TlF (Pbcm): calculated and measured properties

Density: calculated: r²SCAN+rVV10 9.07 g/cm³; HSE06 7.34 g/cm³; vdW-DF-cx 8.81 g/cm³; PBE0 7.41 g/cm³; PBE 7.13 g/cm³ | measured: 8.36 g/cm³ (293 K); 8.23 g/cm³ (277 K); 8.2 g/cm³
Cohesive energy: calculated: r²SCAN+rVV10 3.51 eV/atom; PBE 3.31 eV/atom | measured: 582 kJ/mol, or 3.02 eV per atom (heats of formation)
Volume: calculated: rev-vdW-DF2 21.59 Å³/atom; HSE06 25.28 Å³/atom; PBE 26.02 Å³/atom; r²SCAN+rVV10 20.45 Å³/atom; PBE0 25.02 Å³/atom; vdW-DF-cx 21.02 Å³/atom | measured: 21.68 Å³/atom (diffraction)